DFT results

At the Slack's formula on r2SCAN's elastic constants level, KNaCaSiS4 (P2_1) shows a lattice thermal conductivity estimated with the Slack equation at 300 K of 0.8 W m-1 K-1.

At the Slack's formula on r2SCAN's elastic constants level, La5NdAl6O18 (P321) shows a lattice thermal conductivity estimated with the Slack equation at 300 K of 10.2 W m-1 K-1.

Experimentally, MgO (Fm-3m) has a thermal conductivity of 37.7 W/(m K) (cubic, 311 K). According to Slack's formula on r2SCAN's elastic constants, rock-salt MgO has a lattice thermal conductivity estimated with the Slack equation at 300 K of 172.7 W m-1 K-1.

Experimentally, YPO4 (I41/amd) has a thermal conductivity of 12.02 W/(m K) (polycrystal, 98% dense, 293 K, from thermal diffusivity and specific heat). According to Slack's formula on r2SCAN's elastic constants, xenotime YPO4 (I4_1/amd) has a lattice thermal conductivity estimated with the Slack equation at 300 K of 7.0 W m-1 K-1.